{"compound": "Mo2W", "space_group": "Fmmm", "system": "(010) surface, 4.4 Å film", "method": "SevenNet-l3i5 (machine-learned potential)", "surface energy per unit area [J/m2]": 2.57}
{"compound": "Pd6Si2Ge", "space_group": "P3", "system": "point defect V_{Pd}^{0} (4-fold site), 27-atom cell", "method": "LDA", "near-Fermi-level density of states (DOS, window half-width ≈ 0.4 eV) [states/eV per atom]": 0.233}
{"compound": "cadmium fluoride (CdF2)", "system": "(111) thin film, about 10 Å thick, with H for the outermost F", "method": "r2SCAN", "E_vac − E_VBM [eV]": 5.87}
{"compound": "Ga3PO7", "space_group": "R3m", "method": "PBE", "unit cell dimension a [angstrom]": 8.013, "unit cell dimension c [angstrom]": 6.825, "experiment": "a = 7.897, c = 6.757 Å (single crystal, 293 K, single-crystal X-ray diffraction)"}
{"compound": "Zn2MgS2Se", "space_group": "P3m1", "system": "point defect Mg_{i}^{0}, under +1.5% of biaxial strain in the (0001) plane (on the ordered crystal's own axes), 24-atom cell", "method": "HSE06@PBE", "calculated widest DOS gap near the Fermi level E_F [eV]": 1.035, "calculated gap between the highest occupied and lowest unoccupied levels [eV]": 0.646}
{"compound": "Bi4AsTe4Cl", "space_group": "C2/m", "system": "2D sheet, 1 layer", "method": "PBE+D3(BJ)", "E_vac − E_VBM [eV]": 4.87}
{"compound": "HfNi2Sb", "space_group": "P63/mmc", "method": "r2SCAN", "near-Fermi-level density of states (DOS, window half-width ≈ 0.2 eV) [states/eV per atom]": 0.657}
{"compound": "indium monosulfide (InS)", "space_group": "P63/mmc", "system": "2D sheet, 4 layers", "method": "PBE+D3(BJ)", "electron affinity χ [eV]": 4.83}
{"compound": "barium pernitride (BaN2)", "space_group": "C2/c", "system": "(010) surface, 8.7 Å film", "method": "r2SCAN", "surface energy per unit area [J/m2]": 0.68}
{"compound": "SnGeSi2O8", "space_group": "Immm", "method": "PBE", "remark": "doubtful: it includes the strain energy of another functional's geometry", "ΔH_f [eV atom⁻¹]": -1.97}
{"compound": "Ni2LaSi2", "space_group": "I4/mmm", "system": "(100) surface, 8.2 Å film", "method": "PBE", "calculated bandgap [eV]": 0.00}
{"compound": "Al4Ti", "system": "(100) thin film, about 11 Å thick ({210} on the underlying cubic axes), with Ru for the outermost Al", "method": "PBE", "near-Fermi-level density of states (DOS, window half-width ≈ 0.2 eV) [states/eV per atom]": 0.732}
{"compound": "VHfSe4", "space_group": "P21/c", "system": "(001) surface, 11.9 Å film", "method": "r2SCAN", "vacuum work function [eV]": 5.38}
{"compound": "CoMnVTi", "space_group": "P4mm", "system": "(110) surface, 6.2 Å film", "method": "PBE", "near-Fermi-level density of states (DOS, window half-width ≈ 0.2 eV) [states/eV per atom]": 1.156, "electron spin polarization in an energy window around E_F [%]": -33.89, "largest local spin magnetic moment μ_spin [μB]": 1.312}
{"compound": "β-cobalt", "method": "r2SCAN", "near-Fermi-level density of states (DOS, window half-width ≈ 0.4 eV) [states/eV per atom]": 0.747, "electron spin polarization in an energy window around E_F [%]": -66.66, "largest local spin magnetic moment μ_spin [μB]": 1.921, "experiment": "Co (cubic close-packed (fcc), nanocrystalline, Fm-3m): ordered moment = 1.8 μB (film, 21.6 nm, for Co, 300 K, SQUID magnetometry)"}
{"compound": "ZrLi", "space_group": "P4/nmm", "method": "PET-OMAD-S (machine-learned potential)", "average volume per atom [Å3/atom]": 21.0}
{"compound": "1T-CrTe2", "space_group": "P-3m1", "system": "sheet, 1 layer", "method": "PBE", "near-Fermi-level density of states (DOS, window half-width ≈ 0.2 eV) [states/eV per atom]": 0.540, "electron spin polarization in an energy window around E_F [%]": 62.60, "largest local spin magnetic moment μ_spin [μB]": 3.119}
{"compound": "Pt3SnS8", "space_group": "P-3m1", "system": "2D sheet, 1 layer", "method": "PBE+D3(BJ)", "avg. NN distance r_NN [angstrom]": 2.413, "thickness between the outermost atoms [angstrom]": 2.652, "unit cell dimension a [angstrom]": 7.137}
{"compound": "BiSbSe3", "space_group": "R3m", "method": "PBE+D3(BJ)", "unit cell dimension a [angstrom]": 4.081, "unit cell dimension c [angstrom]": 28.20, "density ρ [g/cm^3]": 6.953, "avg. NN distance r_NN [angstrom]": 2.862, "avg. interlayer spacing [angstrom]": 9.398}
{"compound": "aluminum arsenide (AlAs)", "system": "(110) thin film, about 8 Å thick, with Sb for the outermost As", "method": "LAK", "electron affinity χ [eV]": 3.82}
{"compound": "ZnBeSe2", "space_group": "P3m1", "system": "(11-20) surface, 5.8 Å film", "method": "PBE", "E_vac − E_VBM [eV]": 6.00}
{"compound": "fluorite-type cobalt disilicide", "system": "(110) surface, 9.4 Å film", "method": "PBEsol", "avg. NN distance r_NN [angstrom]": 2.285, "geometric slab thickness excluding atomic radii [angstrom]": 7.517, "shortest interatomic contact [angstrom]": 2.282}
{"compound": "In5Ta6", "space_group": "P63/mmc", "method": "PBE", "unit cell dimension a [angstrom]": 9.464, "unit cell dimension c [angstrom]": 5.702, "density ρ [g/cm^3]": 12.46, "avg. NN distance r_NN [angstrom]": 2.855, "mean separation ⟨d⟩ between tantalum and its 11 closest neighbors [angstrom]": 3.001}
{"compound": "PtCr3Se8", "system": "2D sheet", "method": "PBE", "avg. NN distance r_NN [angstrom]": 2.503, "thickness between the outermost atoms [angstrom]": 2.986, "unit cell dimension a [angstrom]": 6.995, "mean separation ⟨d⟩ between chromium and its 6 closest neighbors [angstrom]": 2.501, "mean separation ⟨d⟩ between platinum and its 6 closest neighbors [angstrom]": 2.528}